[DFT (r2SCAN)] FeGa₂Sn (Cm, monoclinic): calculated band gap = 0.00 eV
[DD-RSH-CAM with spin-orbit coupling] barium chloride (P4₂/mnm, tetragonal): calculated band gap = 8.94 eV
[hybrid DFT (HSE06)] Tl₅Gd₃O₁₂ (R-3, rhombohedral): calculated band gap = 1.63 eV
[hybrid DFT (HSE06)] BaIrO₅ (P-1, triclinic): calculated band gap = 1.45 eV
[r2SCANh] Mg₃Be₇H₂₀ (P2₁, monoclinic): calculated band gap = 5.45 eV
[r2SCAN+U] Zn₂Ti₂O₅ (C2/m, monoclinic): calculated band gap = 0.00 eV
[hybrid DFT (HSE06)] MoBe4C3 (P63/mmc): calculated band gap = 0.86 eV
[G0W0 with spin-orbit coupling] AsSe₂ (P2₁, monoclinic): calculated band gap = 1.54 eV
[r2SCAN+rVV10] lanthanum diselenide (P4/nmm, tetragonal), NM calculation: calculated band gap = 0.00 eV; vs expt.: LaSe2 (P21/c): band gap = 1.06 eV (film, optical transmission)
[DFT (r2SCAN)] ScW2N5 (P-3): calculated band gap = 0.34 eV
[hybrid DFT (HSE06)] Rb₆Cu₄Pd₅S₁₂ (C2/m, monoclinic): calculated band gap = 1.40 eV
[r2SCAN+rVV10] ZrAu2AsP (P21/m): calculated band gap = 0.00 eV